Simulation summary

At the PBE level, rhombohedral Cd2BiCl (R-3m) shows a crystallographic density Dx of 6.662 g/cm³, a mean nearest-neighbor separation of 3.057 angstrom, a lattice parameter a of 4.372 angstrom, a c-axis length of 21.20 angstrom and an average distance from the Bi site to its 6 nearest neighbors of 3.032 angstrom.
At the PBEsol level, 4H-ZnS (P63mc) (started as P63mc (form 2)) shows an atomic volume of 19 Å3/atom. Measurements on ZnS (P63mc) find a volume of 19.81 Å³/atom (4-layer polytype, diffraction).
At the PBEsol level, monoclinic FeVSi2 (P21) shows an average distance from the Fe site to its 13 nearest neighbors of 2.604 angstrom.
According to GW (G₀W₀@PBE), wurtzite zinc oxide has a calculated smallest direct gap of 2.139 eV. Experiment gives it a band gap of 3.4 eV (0 K).